DFT results

r2SCAN+U run on VMoF7 [Imma] finished: rigidity modulus = 18 GPa, elastic modulus = 43 GPa
r2SCAN run on Na10Ni7Al12O36 [C2/m] finished: rigidity modulus = 76 GPa, elastic modulus = 190 GPa
r2SCAN run on Cr3GeC [Cmcm] finished: rigidity modulus = 94 GPa, elastic modulus = 231 GPa
r2SCAN+rVV10 run on αII-VO(PO4) finished: rigidity modulus = 52 GPa, elastic modulus = 119 GPa
r2SCAN+U run on Cu3Be2O5 [P4_2/mmc] finished: rigidity modulus = 52 GPa, elastic modulus = 144 GPa
r2SCAN run on KSr3RuO6 [R-3c] finished: rigidity modulus = 49 GPa, elastic modulus = 125 GPa
r2SCAN run on AlB4O6N [F-43m] finished: rigidity modulus = 209 GPa, elastic modulus = 501 GPa
PBEsol run on Be2B6O11 [P-1] finished: rigidity modulus = 160 GPa, elastic modulus = 397 GPa
r2SCAN+rVV10 run on CdZnTe2 [P-4m2] finished: rigidity modulus = 18 GPa, elastic modulus = 48 GPa
r2SCAN+U run on WO2 [P42/mnm] finished: rigidity modulus = 99 GPa, elastic modulus = 264 GPa
r2SCAN+D4 run on Sb2SeBr [R-3m] finished: rigidity modulus = 12 GPa, elastic modulus = 31 GPa
r2SCAN run on NbAs [I4_1md] finished: rigidity modulus = 97 GPa, elastic modulus = 245 GPa
r2SCAN run on RbLi(NO3)2 [R-3] finished: rigidity modulus = 8 GPa, elastic modulus = 23 GPa
r2SCAN+U run on Mn2SiO4 olivine finished: rigidity modulus = 53 GPa, elastic modulus = 140 GPa; vs experiment: shear modulus 54.6 GPa (olivine, single crystal, 298 K, Hill average of single-crystal constants, resonance)
r2SCAN run on Ni5CuSbSe2 [I-4m2] finished: rigidity modulus = 31 GPa, elastic modulus = 85 GPa
r2SCAN run on hexagonal Y2O3 [P-3m1] finished: rigidity modulus = 52 GPa, elastic modulus = 140 GPa; vs experiment: Y2O3 (Ia-3): shear modulus 65 GPa, Young's modulus 173 GPa
r2SCAN run on YSbO4 [P2/c] finished: rigidity modulus = 71 GPa, elastic modulus = 178 GPa
r2SCAN run on Ti2NiB3 [Cmcm] finished: rigidity modulus = 192 GPa, elastic modulus = 455 GPa
r2SCAN run on K4PbO4 [P-1] finished: rigidity modulus = 14 GPa, elastic modulus = 37 GPa
r2SCAN run on BaCo2N2 [P-3m1] finished: rigidity modulus = 62 GPa, elastic modulus = 157 GPa
r2SCAN run on FeRuSi [P-62m] finished: rigidity modulus = 80 GPa, elastic modulus = 213 GPa
PBEsol run on VCrPt4 [Pmmn] finished: rigidity modulus = 132 GPa, elastic modulus = 339 GPa
r2SCAN run on Mg2NiB2 [P4/mbm] finished: rigidity modulus = 87.8 GPa, elastic modulus = 213 GPa
r2SCAN run on MnAlSi [P4/nmm] finished: rigidity modulus = 158 GPa, elastic modulus = 369 GPa
r2SCAN run on L12 TiCo3 [Pm-3m] finished: rigidity modulus = 65 GPa, elastic modulus = 177 GPa
r2SCAN+rVV10 run on Hg4PoTe3 [P-43m] finished: rigidity modulus = 11 GPa, elastic modulus = 29 GPa
r2SCAN+U run on Cd3Fe9O16 [Pm] finished: rigidity modulus = 52 GPa, elastic modulus = 141 GPa
r2SCAN run on SrMn2Co2Al2Sn2 [P4mm] finished: rigidity modulus = 46 GPa, elastic modulus = 113 GPa
r2SCAN+rVV10 run on Li2Mg3BiSbTe [P3m1] finished: rigidity modulus = 21 GPa, elastic modulus = 52 GPa
r2SCAN+U+rVV10 run on CuO [C2/c] finished: rigidity modulus = 50 GPa, elastic modulus = 135 GPa
r2SCAN run on Hf4MnSb2 [I4/mcm] finished: rigidity modulus = 54 GPa, elastic modulus = 135 GPa
r2SCAN+U run on RaCu2O3 [I4_1/amd] finished: rigidity modulus = 23 GPa, elastic modulus = 65 GPa